DFT results

orthorhombic ordered Si$_{0.5}$Ge$_{0.5}$ (space group Ama2, orthorhombic), uniaxial [010] strain of +2%, laterally clamped by HSE06@PBE → computed energy band gap 0.91 eV [experiment: Si0.5Ge0.5 (alloy, amorphous): optical gap 1.45 eV (film, hydrogenated a-Si,Ge:H, about 50 at.% Ge, glow discharge, Tauc plot)]
orthorhombic K$_2$AgSbS$_4$ (space group Fddd, orthorhombic) by revPBE → V/N 32.8 Å³ per atom [experiment: K2AgSbS4 (Pnn2): volume 27.04 Å³/atom (diffraction)]
tetragonal ordered Mg$_{0.5}$Zn$_{0.5}$Te (space group P-4m2, tetragonal), +2.4% biaxial strain parallel to (110) by HSE06@PBE → computed min. direct gap 2.080 eV
beta-Sn, -0.5% biaxial strain parallel to (110) by r2SCAN+D3(BJ) → computed energy band gap 0.00 eV [experiment: unstrained Sn (I41/amd): band gap 0 eV (a metal, no gap)]